DFT results

Ta2WSi6(001) surface (#21), film 6.5 angstroms in thickness by DFT (PBE) => work function Φ 4.1 eV
zinc zirconate (ZnZrO3) (#161) by DFT (PBEsol) => V/N 12 A^3/atom
B1 lanthanum arsenide, neutral vacancy on the La sublattice (VLa), 32-atom supercell, La-rich conditions by SevenNet-0 (machine-learned potential) => ΔE_f 4.9 eV
ordered Mg0.5Zn0.5O(11-20) surface (#166), film 7.6 angstroms in thickness by SevenNet-l3i5+D3(BJ) (machine-learned potential) => surface formation energy 2.1 J m-2
ordered Cd0.2Zn0.8Se0.6Te0.4 (#160) by Stillinger-Weber (force field) (remark: without LO-TO splitting) => highest-frequency Γ mode without LO–TO splitting 320 cm⁻¹
MnP-type palladium monosilicide(010) surface, film 6.8 angstroms in thickness by DFT (PBEsol) => N(E) within ~0.2 eV of E_F 0.319 states/eV per atom
1T-rhodium ditelluride by PET-OMAD-S (machine-learned potential) => formation energy -0.4 eV atom⁻¹
In3GaP4 (Amm2), As substituting for P (next to 2 Ga and 2 In), under +2.25% of biaxial strain in the (001) plane, 1 in 16 by DFT (PBEsol) => calculated widest DOS gap near the Fermi level E_F 0.371 eV, calculated HOMO-LUMO gap 0.371 eV; vs expt.: In0.75Ga0.25P (P63mc): band gap 1.6 eV (nanostructure, 10 K, photoluminescence assigned to band-to-band emission)
ordered Sc0.5Al0.5N(010) surface (#33), film 10.3 angstroms in thickness by DFT-LDA => VBM depth below vacuum 4.7 eV
La2Cu2In(101) surface (#127), film 3.5 angstroms in thickness by PET-OMat-S (machine-learned potential) => surface formation energy 1.0 J m-2
Ga3As2Sb(100) surface (#44), film 4.1 angstroms in thickness by HSE06@PBE => calculated energy band gap 2.0 eV
Cd2ZnS2Se (#156) by HSE03 => calculated widest DOS gap near the Fermi level E_F 1.400 eV, calculated HOMO-LUMO gap 1.400 eV